CaHgF2I2 in R-3m, #166 by DFT (PBE) -> cell parameter a 5.992 Å, lattice constant c 21.32 Å, D_calc 4.002 g/cm3, average nearest-neighbor distance 2.352 Å
ZrReS4 in P-6m2, #187 by vdW-DF -> mean atomic volume 21.8 Å^3/atom
high quartz (SiO2), -0.5% uniaxial strain along [0001] by CHGNet 0.3.0 (machine-learned potential) -> mean atomic volume 14.0 Å^3/atom; vs measured: unstrained SiO2 (P6222): volume = 13.23 Å³/atom (diffraction)
Ba3HfTi2O9 in P4mm by DFT (PBE) -> formation energy -3.17 eV atom⁻¹